First-principles data

Task: estimate the DFT (PBEsol) result for Ba2CuAgC (No. 123) (remark: without LO-TO splitting).
Answer: ω_max(Γ) 748 1/cm

Q: What does DFT (PBEsol) give for AlTlBiAsTe4 (No. 10)?
A: The theoretical density is 7.268 g/cm³, the mean distance to the closest neighbouring atom is 3.068 angstrom, the unit-cell parameter a is 7.544 angstrom, the unit-cell edge length b is 4.356 angstrom, the cell parameter along the c axis is 7.559 angstrom and the lattice angle β of the conventional cell is 109.4 deg.

Task: estimate the r²SCAN+D3(BJ) result for LuOH (No. 166).
Answer: V/N 12 A^3/atom

Q: What does evGW0@r²SCAN give for PbZn3Se2Te2 (No. 38)?
A: The calculated band gap E_g is 1.6 eV.

Task: estimate the HISS result for Al5P3BiSb (R3m) (+3.6% shear strain between [1-100] and [0001]) (remark: doubtful).
Answer: calculated smallest direct gap 0.903 eV

Task: estimate the PET-OMat-S (machine-learned potential) result for MgAg2SiS4 (No. 111).
Answer: E_f -0.6 eV atom⁻¹

Q: What does r²SCAN+D3(BJ)-ATM give for Sc2AgZn (No. 63)?
A: The E_f is -0.4 eV atom⁻¹.

Q: What does DFT (r2SCAN) give for Sn4SSe2Te (No. 12)?
A: The E_f is -0.4 eV atom⁻¹.

Q: What does DFT (PBEsol) give for Na2HgGeSe4 (No. 121) (remark: without LO-TO splitting)?
A: The ω_max(Γ) is 267 1/cm.

Task: estimate the optB88-vdW result for LaRu2Al2B (P4/mmm).
Answer: V/N 17 A^3/atom
In experiments on it, the volume is 16.73 Å³/atom (295 K, diffraction).

Q: What does DFT (r2SCAN) give for chalcopyrite CuBSe2 (+1% biaxial strain in the (001) plane)?
A: The lowest Γ-point phonon frequency excluding acoustic modes (imaginary reported as negative) is 75.91 1/cm, the relative permittivity ε_r (electronic contribution, averaged over directions) is 8.804 and the isotropically averaged refractive index n(λ → ∞) is 2.967.

Task: estimate the hybrid DFT (HSE06) result for Ir3Ga2Al (P4/mmm) (-0.75% biaxial strain in the (001) plane) (remark: doubtful: the average over energy may be far from the value at the Fermi level itself, and can even change the other way).
Answer: N(E) within ~0.2 eV of E_F 0.229 states/eV per atom

Q: What does HSEsol give for 2H-silver?
A: The calculated band gap E_g is 0.0 eV.
When Ag (phase not stated) is measured, the band gap is 0 eV (a metal, no gap).

Q: What does DFT (PBEsol) give for cesium hexafluoroaurate (No. 148) (-2% biaxial strain in the (10-10) plane)?
A: The strain energy is 1.261 meV atom⁻¹ and the average in-plane stress (σ_xx + σ_yy)/2 (tensile > 0) is -0.568 GPa.

Q: What does hybrid DFT (HSE06) give for Y3Au2Ga (No. 123) (+1.5% uniaxial strain along [100], other dimensions held)?
A: The N(E) within ~0.2 eV of E_F is 0.445 states/eV per atom, the strain energy is 1.987 meV atom⁻¹ and the longitudinal stress in uniaxial tension (+) or compression (−) is 1.786 GPa.

Task: estimate the DFT (r2SCAN) result for InGa3Al2P6 (No. 8).
Answer: harmonic mean of the directional hole effective masses 0.291 m_e

Q: What does hybrid DFT (HSE06) give for YCo2Ni2Sn (No. 65)?
A: The V/N is 16 A^3/atom.

Q: What does hybrid DFT (HSE06) give for WRhO4 (No. 65) (on the lattice of WCrO4)?
A: The calculated band gap E_g is 0.0 eV.

Task: estimate the MACE-MPA-0 (machine-learned potential) result for AuGaS2 (I-42d) (on the lattice of AgGaS2).
Answer: lowest Γ-point phonon frequency excluding acoustic modes (imaginary reported as negative) -29.59 1/cm

Task: estimate the r²SCAN+SOC result for hexagonal tungsten carbide.
Answer: N(E) within ~0.2 eV of E_F 0.133 states/eV per atom

Task: estimate the AM05 result for Cd2Zn2S3Se (No. 6).
Answer: calculated band gap E_g 1.3 eV

Q: What does DFT (PBEsol) give for La2AuGe (No. 225)?
A: The calculated band gap E_g is 0.0 eV.

Q: What does r²SCANh give for CdZn5Te6 (No. 156)?
A: The calculated smallest direct gap is 2.013 eV.

Q: What does PET-OMAD-S (machine-learned potential) give for Sr6SiGeO2 (No. 44) (remark: without LO-TO splitting)?
A: The ω_max(Γ) is 353 1/cm.

Task: estimate the HISS result for Ni5BiTe2 (I4/mmm).
Answer: calculated band gap E_g 0.0 eV

Task: estimate the hybrid DFT (HSE06) result for AgSc4AlSe8 (No. 111).
Answer: E_f -1.4 eV atom⁻¹

Q: What does hybrid DFT (HSE06) give for SnCd2Zn2Te5 (No. 160)?
A: The calculated band gap E_g is 1.2 eV.

Q: What does PET-OMAD-S (machine-learned potential) give for In2GaAlSb4 (No. 38)?
A: The V/N is 32 A^3/atom.

Q: What does SOGGA give for In4Ni4Bi3Sb (No. 215)?
A: The calculated band gap E_g is 0.0 eV.

Q: What does DFT (PBEsol) give for Ba4MgCdBi4 (Cm) (remark: doubtful: the gap is so narrow that the bands may be inverted)?
A: The average electron effective mass is 0.06 m_e.

Task: estimate the PET-OMAD-S (machine-learned potential) result for Nb3V2Zn (No. 65).
Answer: E_f 0.0 eV atom⁻¹

Q: What does DFT (r2SCAN) give for LaPtSn (P-6m2) (-3.6% biaxial strain in the (11-20) plane)?
A: The calculated band gap E_g is 0.0 eV.